First-principles data

When AuGa2 [Fm-3m] (+3% uniaxial strain along [001], other dimensions held) is calculated with r²SCAN, the in-plane ρ0 × λ (⊥ c) is 10.71 10⁻¹⁶ Ω m², the ρ × λ parallel to the c axis is 9.788 10⁻¹⁶ Ω m², the E(ε) − E(0) is 5.679 meV/atom and the uniaxial stress σ (positive in tension) is 3.115 GPa.

When cubic Mo3Ni [Pm-3m] is calculated with PBEsol, the lowest Γ-point phonon frequency excluding acoustic modes (imaginary reported as negative) is 190.2 1/cm.

We ran PET-OMAD-S (machine-learned potential) on hexagonal W2CSi [P-6m2] and found that its lowest Γ-point phonon frequency excluding acoustic modes (imaginary reported as negative) is 149.2 1/cm.

When cubic NiBiSe [P213] (constrained to the PtBiSe lattice) is calculated with PBEsol, the mean nearest-neighbour distance is 2.638 Å and the mean Ni-site bond distance (CN = 6) is 2.672 Å.

Experimentally, unstrained LiF (Fm-3m) has a band gap of 13.7 eV (single crystal, direct). When rock salt LiF (uniaxial strain ε = +1% along [001]) is calculated with PBEsol, the calculated minimum vertical band gap is 8.978 eV.

We ran PBEsol on trigonal MoVC [P3m1] and found that its ρ(300 K) is 11.0 μΩ-cm.

We ran PBEsol on trigonal Hf2N2S [P-3m1] (at a pressure of 3 GPa) and found that its volume change is -1.593 %.

Measurements on Cu3SbS4 (I-42m) at ambient pressure find a volume of 19.49 Å³/atom (diffraction). We ran r²SCAN on famatinite Cu3SbS4 (at a pressure of 4 GPa) and found that its volume per atom is 18.5 Å³/atom.

When MgAg2In [Fm-3m] is calculated with r²SCAN, the volume per atom is 18.8 Å³/atom.

When tetragonal Na2HgO2 [I4/mmm] (biaxial ε∥ = -4.5%, (001) plane) is calculated with PBEsol, the bulk modulus B0 is 66 GPa.

We ran r²SCAN on HfZr2N3 [P-3m1] and found that its lowest Γ-point phonon frequency excluding acoustic modes (imaginary reported as negative) is 119.8 1/cm, its e-ph resistivity at 300 K (I ∥ ab) is 16.89 μΩ-cm, its ρph(300 K) along c is 17.95 μΩ-cm, its electron-phonon mass enhancement parameter λ is 0.872 and its electron mean free path at 300 K is 4.517 nm.

When tetragonal HfSnTe4 [I-4] is calculated with PBEsol, the E_f is -0.19 eV per atom.